Calculated properties

HSE06@PBE gives Pb2AlNbO6 (Pmm2, no. 25) (+0.75% biaxial strain in the (001) plane) a computed band-gap energy of 2.58 eV.
HSE06 predicts that KSr2AsBr2 (P-6m2, no. 187) has a computed band-gap energy of 1.07 eV.
PBE gives lithium potassium molybdate (Cm, no. 8) a computed band-gap energy of 3.76 eV.
PBE gives CsCl-type cesium iodide (Pm-3m, no. 221) (at 8 GPa) (remark: doubtful: the pseudopotential, basis or grid may have caused an error) a computed band-gap energy of 4.46 eV. In experiments on CsI (Pm-3m) at ambient pressure, the band gap is 6.1 eV (300 K, Tl-activated scintillator).
LDA predicts that magnesium sulphide (P63mc, no. 186) has a computed band-gap energy of 3.11 eV.
GFN1-xTB (tight binding) gives B2PAs (P-4m2, no. 115) a computed band-gap energy of 1.61 eV.
PBEsol gives InAlZnO4 (R3m, no. 160) a computed band-gap energy of 1.78 eV.
HSE06 predicts that a two-dimensional (2D) nanosheet of SnHfS2Se2 (remark: doubtful: the step to a band edge, which was taken from another method's bands, may not hold here) has a computed band-gap energy of 0.31 eV.
HSE06 predicts that sulvanite-type copper niobium selenide has a computed band-gap energy of 2.19 eV. When Cu3NbSe4 (P-43m) is measured, the band gap is 2.17 eV (powder, diffuse reflectance edge).
rev-vdW-DF2 predicts that Sr2TiRuO6 (I4/m, no. 87) (-1.2% biaxial strain in the (001) plane) has a computed band-gap energy of 0.00 eV.
SCAN gives WMoN2 (Imm2, no. 44) a computed band-gap energy of 0.00 eV.
PBE predicts that TaVS5 (I4mm, no. 107) (on the lattice of TaNbS5) has a computed band-gap energy of 0.00 eV.
PBEsol gives TiVO4 (I-4m2, no. 119) (+1.2% biaxial strain in the (110) plane) a computed band-gap energy of 0.00 eV.
r²SCAN predicts that Sn2Pb2SeTe3 (Pm) has a computed band-gap energy of 0.56 eV.
PBEsol predicts that TaNbCN (Pm, no. 6) (+1.5% uniaxial strain along [100]) has a computed band-gap energy of 0.00 eV.
WC predicts that PbSc2B2O7 (R32, no. 155) (+2% uniaxial strain along [0001]) has a computed band-gap energy of 4.02 eV.
HSE06@PBE gives hexagonal La2O3 (P-3m1) (-3% biaxial strain in the (0001) plane) a computed band-gap energy of 5.64 eV. When unstrained La2O3 (P-3m1) is measured, the band gap is 5.7 eV.
AM05 gives TaVO5 (Pm) a computed band-gap energy of 0.83 eV.
PBE gives RbLiTa2O6 (Amm2, no. 38) (-2% biaxial strain in the (001) plane) a computed band-gap energy of 2.60 eV.
HSEsol predicts that In3GaTe2Se2 (P3m1, no. 156) (+1.6% uniaxial strain along [11-20]) (remark: doubtful: the gap is so narrow that the bands may be crossed or inverted) has a computed band-gap energy of 0.04 eV.
PBEsol0 gives Sc2YAlN4 (P4/mmm) (on the lattice of Sc2InAlN4) a computed band-gap energy of 1.68 eV.
WC gives Cu3TeS3Cl (R3m, no. 160) (+3% biaxial strain in the (0001) plane, other dimensions held) a computed band-gap energy of 0.52 eV.
HSE06@PBE predicts that kyawthuite (bismuth antimonate) has a computed band-gap energy of 4.13 eV.
HSE06@PBE predicts that Ga5AlP5As (Cm, no. 8) (at 1.5 GPa) has a computed band-gap energy of 1.20 eV.